Calculated properties

M'-YTaO4 in P2/c; revTPSS; formation enthalpy -3.3 eV atom⁻¹; vs experiment: formation enthalpy -2067 kJ/mol (M' monoclinic, powder, 298 K, oxide melt solution calorimetry with literature oxide enthalpies)
Heusler Co2TiAl in #225; r2SCAN (remark: in its own antiferromagnetic order); net magnetization 0.0 μB per atom; vs experiment: saturation moment per atom 0.1875 μB (5 K, SQUID magnetometry)
Sr2YTaO6 in P21/c; HSEsol; static dielectric constant 25; vs experiment: Sr(Y0.5Ta0.5)O3 (alloy, perovskite): static permittivity 28 (ceramic, microwave frequency)
dolerophanite (Cu2O(SO4)); AM05 (remark: in its own antiferromagnetic order); net magnetization 0.0 μB per atom; vs experiment: CuS0.5O2.5 (alloy, C2/m): saturation moment per atom 0.0575 μB (along b, 1.5 K, neutron diffraction)
B2 NiGa in Pm-3m; PBEsol; atomic volume 12 Å^3/atom; vs experiment: volume 12.02 Å³/atom (diffraction)
rock-salt AgBr; HSE06+D3; formation enthalpy -0.4 eV atom⁻¹; vs experiment: formation enthalpy -99.5 kJ/mol (298 K)
GaSb-I; PBEsol; a 6.113 Å; vs experiment: a = 6.1 Å (300 K)
rhombohedral PrAlO3; B3LYP (remark: 4f levels left out); theoretical min. direct gap 6.04 eV
zircon-type TbVO4; rev-vdW-DF2; formation enthalpy -3.2 eV atom⁻¹
CeRu4Sb12 in #204; revPBE; bulk modulus 90 GPa; vs experiment: bulk modulus 96.6 GPa (filled skutterudite, single crystal, 4.2 K, ultrasonic phase comparison)
spinel ZnCr2S4 in #227; LDA; spin moment of chromium 2.40 μB
L21 Ni2MnIn; vdW-DF3-opt2; formation enthalpy -0.1 eV atom⁻¹; vs experiment: formation enthalpy -97.99 kJ/mol (298 K, direct reaction calorimetry)
Cs3As in #185; r2SCAN-L; atomic volume 48 Å^3/atom; vs experiment: volume 46.77 Å³/atom (293 K, diffraction)
type-I clathrate K4Si23; rev-vdW-DF2; formation enthalpy 0.0 eV atom⁻¹
Cr3C2 in #62; r2SCAN-L; a 5.477 Å; b 2.794 Å; lattice constant c 11.425 Å; vs experiment: a = 5.553 Å (on the paper's own axes)
Ti5Si3 in #193; optB86b-vdW; spin moment of titanium 0.00 μB